Computed values

According to PET-OMat-S (machine-learned potential), MgCd₂STe₂ (C2, No. 5) (remark: doubtful) has a V/N of 28.5 A^3/atom.
According to r²SCAN+D3(BJ), I2Br (C2) (+3% uniaxial strain along [010]) has a V/N of 40.9 A^3/atom.
According to PET-OMat-S (machine-learned potential), Mg₂GeSiSb₄ (I4̄, No. 82) has a V/N of 31.8 A^3/atom.
According to mBEEF, MgGa₂GeN₄ (Pm, No. 6) has a V/N of 11.5 A^3/atom.
At the r²SCAN+SOC level, Nb₆PtGa (Pm3̄, No. 200) shows a V/N of 17.2 A^3/atom.
At the HSE06 hybrid DFT level, Mg₂SiO₄ (dimagnesium silicate) (Cmc2₁, No. 36) (under 10 GPa pressure) shows a V/N of 8.2 A^3/atom. Experimentally, Mg2SiO4 (Pnma) at ambient pressure has a volume of 10.37 Å³/atom (295 K, diffraction).
According to MS-PBEl, Ta3Te (Pm-3n) has a V/N of 18.1 A^3/atom.
At the SCAN+rVV10 level, B3N2P (Imm2) (-1% biaxial strain in the (100) plane) shows a V/N of 7.5 A^3/atom.
At the rVV10 level, HfTa₂Pt₂S₁₀ (C2/m, No. 12) ((100)-plane biaxial strain: -1.5%) shows a V/N of 20.4 A^3/atom.
At the rev-vdW-DF2 level, ZrPt₂Se₆ (P3̄m1, No. 164) shows a V/N of 22.8 A^3/atom.
At the TPSS level, Fe (elemental iron) (Fm3̄m, No. 225) (under 7.5 GPa pressure) (remark: doubtful) shows a V/N of 9.8 A^3/atom. In experiments on Fe (Fm-3m) at ambient pressure, the volume is 11.58 Å³/atom (diffraction).
According to r2SCAN meta-GGA, MoAs₂ (molybdenum diarsenide) (C2/m, No. 12) (+3% axial strain in the [001] direction) has a V/N of 17.2 A^3/atom. Experimentally, unstrained MoAs2 (C2) has a volume of 16.77 Å³/atom (diffraction).
According to rVV10, WMo3Se4Te4 (P3m1) has a V/N of 23.8 A^3/atom.
At the HSE12 level, L12 FeCu3 (Pm-3m) (remark: not the ground state) shows a V/N of 12.6 A^3/atom.
According to r²SCAN+SOC, Ti₄AgSiN₂ (P6̄m2, No. 187) has a V/N of 12.9 A^3/atom.
According to DFT (PBEsol), SnPb3STeSe2 (Pmm2) has a V/N of 28.8 A^3/atom.
According to r2SCAN meta-GGA, SrCuYS3 (Cmcm) has a V/N of 21.8 A^3/atom.
At the r2SCAN meta-GGA level, Cd₃SnSeTe₃ (R3m, No. 160) shows a V/N of 35.7 A^3/atom.
At the rVV10 level, HfSeTe (P3m1, No. 156) shows a V/N of 28.4 A^3/atom.
According to r2SCAN meta-GGA, Cu₂Sc₂SO₃ (Cm, No. 8) has a V/N of 13.6 A^3/atom.
At the r2SCAN meta-GGA level, ordered GeS₀.₄Se₀.₆ (I4/mmm, No. 139) shows a V/N of 21.3 A^3/atom.
According to DFT (PBEsol), Rb₂HfCl₆ (rubidium hexachlorohafnate) (R3̄, No. 148) has a V/N of 28.6 A^3/atom.
At the DFT-LDA level, HfPtPd₂ (P4/mmm, No. 123) shows a V/N of 15.2 A^3/atom.
At the rVV10 level, BiSbSSe2 (P3m1) shows a V/N of 28.6 A^3/atom.